First-principles data

| formula | symmetry | case | theory | remark | result | experimental value |
|---|---|---|---|---|---|---|
| SeTeW | R3m | 2D sheet, 3 layers thick | DFT-LDA | doubtful | electron affinity χ 5.3 eV | - |
| Li2ClBr | P3m1 | neutral Cl vacancy, 36-atom cell | GGA-PBEsol | - | average outward relaxation of the first-neighbor shell around the defect -0.038 Å; largest host-atom relaxation distance 0.144 Å | - |
| N<sub>2</sub>TaV | P-6m2 | - | PET-MAD-S 1.6 (machine-learned potential) | - | bulk modulus B 286 GPa | - |
| Pt2Mo-type Ni<sub>2</sub>V | Immm | (010)-oriented surface, 7.0 Å thick | r2SCAN meta-GGA | doubtful: it includes the strain energy of another functional's geometry | surface energy σ 3.2 J m-2 | - |
| B<sub>2</sub>InN<sub>3</sub> | - | Va<sub>N</sub><sup>0</sup> center in a sheet, calculated in a cell of 24 atoms | PBE+D3(BJ) | - | net spin magnetic moment per cell 1 μB; largest local magnetic moment (spin contribution) 0.732 μB | - |
| In2Ga4PSb5 | Pm | - | GGA-PBE | - | average nearest-neighbor distance around Sb (CN = 4) 2.737 Å | - |
| TiPdGe | P-62m | (10-10) surface, 9.6 Å film | GGA-PBEsol | doubtful: it includes the strain energy of another functional's geometry | surface energy σ 2.0 J m-2 | - |
| ordered Mg<sub>0.5</sub>Zn<sub>0.5</sub>F<sub>2</sub> | I4<sub>1</sub>md | - | r2SCAN meta-GGA | - | electron effective mass 0.51 m₀ | - |
| BaIO<sub>2</sub>Sc | Cmcm | - | GGA-PBEsol | - | cell length a 6.043 Å; cell parameter along the b axis 13.73 Å; c-axis length 5.654 Å; density 4.831 g cm⁻³; average nearest-neighbor distance 2.450 Å; minimum interatomic distance 2.022 Å | - |
| ordered Ga<sub>0.4</sub>Al<sub>0.6</sub>As<sub>0.8</sub>Sb<sub>0.2</sub> | R3m | - | GGA-PBEsol | - | min. optical phonon freq. at Γ (imag. as negative) 37.56 cm⁻¹ | - |
| ordered MgS<sub>0.5</sub>Se<sub>0.5</sub> | P-4m2 | I<sub>Se</sub> center, 1/8 substitution | r2SCAN meta-GGA | doubtful | substitution energy 2.5 eV | - |
| ordered Si<sub>0.5</sub>Ge<sub>0.5</sub> | Pmma | - | vdW-DF2 | doubtful: it includes the strain energy of another functional's geometry | formation energy from the elements 0.1 eV atom⁻¹ | - |
| In6Te3Se2S | Cm | sheet, 1 layer | DFT-LDA | doubtful: it includes the strain energy of another functional's geometry | formation energy from the elements -0.3 eV atom⁻¹ | - |
| HfZrSe2Te2 | P2/m | sheet, 2 layers | PBE+D3(BJ) | - | workfunction 4.9 eV | - |
| SSeTa | P2<sub>1</sub>/m | 2D sheet, 3 layers thick | PBE+D3(BJ) | - | average nearest-neighbor distance 2.503 Å; out-of-plane distance between the outermost atoms 15.76 Å; average interlayer distance d 6.191 Å | - |
| tetragonal tungsten disilicide | - | (100)-oriented surface, 9.7 Å thick | GGA-PBE | - | near-Fermi-level density of states (DOS, window half-width ≈ 0.2 eV) 0.526 states/eV per atom | - |
| hP12-WB2 | P63/mmc | Ta substituting for W, 6.25% Ta | r2SCAN meta-GGA | - | near-Fermi-level density of states (DOS, window half-width ≈ 0.4 eV) 0.262 states/eV per atom | - |
| α-quartz germania | P3<sub>2</sub>21 | (0001)-oriented surface, 7.6 Å thick | GGA-PBEsol | - | theoretical band gap 2.8 eV | bulk GeO2 (hexagonal, quartz type, P3121): band gap 6.6 eV |
| MoN<sub>4</sub>TaW<sub>2</sub> | Amm2 | - | PET-OMat-S (machine-learned potential) | - | formation energy from the elements -0.5 eV atom⁻¹ | - |
| epsilon-ditungsten carbide | - | F<sub>C</sub> center (site 1 of 2), 1/9 substitution | GGA-PBE | - | near-Fermi-level density of states (DOS, window half-width ≈ 0.4 eV) 0.595 states/eV per atom | - |
| ordered W<sub>0.125</sub>Mo<sub>0.875</sub>N | Pmm2 | - | r2SCAN meta-GGA | - | near-Fermi-level density of states (DOS, window half-width ≈ 0.4 eV) 0.380 states/eV per atom | - |
| cubic perovskite CaSnO3 | Pm-3m | - | MACE-MPA-0 (machine-learned potential) | - | polycrystalline P-wave velocity 7.148 km/s; v<sub>t</sub> (polycrystal) 4.035 km/s; Debye temperature derived from elastic moduli 561.8 K | CaSnO3 (orthorhombic, Pnma): longitudinal speed of sound 6.97 km/s (polycrystal), transverse speed of sound 4.02 km/s (polycrystal) |
| WC-type niobium nitride | - | (11-20)-oriented surface, 8.9 Å thick | vdW-DF | - | near-Fermi-level density of states (DOS, window half-width ≈ 0.2 eV) 0.572 states/eV per atom | - |
| Mg2ZnO3 | P21/m | neutral O vacancy (next to 5 Mg and 1 Zn), 24-atom cell, from the pure elements | PBE+D3(BJ) | doubtful: it includes the strain energy of another functional's geometry | E<sub>f</sub> 6.1 eV | - |
| MgO<sub>2</sub>Sr | Pnma | (001)-oriented surface, 11.4 Å thick | MACE-MPA-0 (machine-learned potential) | - | surface energy σ 1.1 J m-2 | - |
| Hf<sub>3</sub>O<sub>8</sub>Sn | Immm | - | GGA-PBEsol | doubtful: it includes the strain energy of another functional's geometry | formation energy from the elements -3.2 eV atom⁻¹ | - |
| ordered Cd<sub>0.5</sub>Mg<sub>0.5</sub>O | R-3m | (10-10)-oriented surface, 4.5 Å thick | GGA-PBE | - | theoretical band gap 0.0 eV | - |
| ordered SnSe<sub>0.5</sub>Te<sub>0.5</sub> | P2<sub>1</sub>/m | 2D sheet, number of layers: 1 | rev-vdW-DF2 | - | electron affinity χ 3.6 eV | - |
| C<sub>3</sub>HfTa<sub>2</sub> | P-3m1 | (10-10)-oriented surface, 11.1 Å thick | r2SCAN meta-GGA | - | near-Fermi-level density of states (DOS, window half-width ≈ 0.2 eV) 0.269 states/eV per atom | - |
| ordered Sn<sub>0.75</sub>Si<sub>0.25</sub> | R3m | (11-20)-oriented surface, 6.7 Å slab, dangling bonds saturated with H | GGA-PBE | - | electron affinity χ 3.7 eV | - |
| ordered Ga<sub>0.2</sub>Al<sub>0.8</sub>As<sub>0.8</sub>Sb<sub>0.2</sub> | R3m | (11-20)-oriented surface, 8.3 Å thick | optB88-vdW | - | electron affinity χ 4.1 eV | - |
| stishovite (SiO2) | P42/mnm | - | r2SCAN meta-GGA | - | theoretical E<sub>g</sub>^dir 5.957 eV | optical gap 8.75 eV (single crystal, 290 K, optical absorption threshold) |